Computed values

- gallium tin sulfide (Ga2Sn2S5) (Pna2_1, No. 33): HSE06+D3 E_form -0.70 eV/atom
- B2 ScPt (Pm-3m): r²SCAN+rVV10 E_form -1.29 eV/atom; vs observed: formation enthalpy -209.6 kJ/mol, or -1.086 eV/atom
- beryllium telluride (BeTe) (F-43m, No. 216): PBE E_form -0.36 eV/atom
- Bi2WO6 (Pca21): PBE E_form -1.70 eV/atom; vs observed: formation enthalpy -1441 kJ/mol (oxide-melt solution calorimetry)
- Nd10OSe14 (I4_1/acd, No. 142): r²SCAN+D4 E_form -2.32 eV/atom
- ruthenium sesquisilicide (Ru2Si3) (Pbcn, No. 60): BEEF-vdW, with its ensemble's spread E_form -0.58 eV/atom
- ferroelectric LN (R3c, No. 161): BEEF-vdW E_form -2.59 eV/atom; vs observed: formation enthalpy -1342 kJ/mol, or -2.782 eV/atom (rhombohedral, powder, 298 K, oxide melt solution calorimetry with thermochemical cycle)
- Bi2Ge3O9 (P6_3/m, No. 176): PBE0 E_form -1.55 eV/atom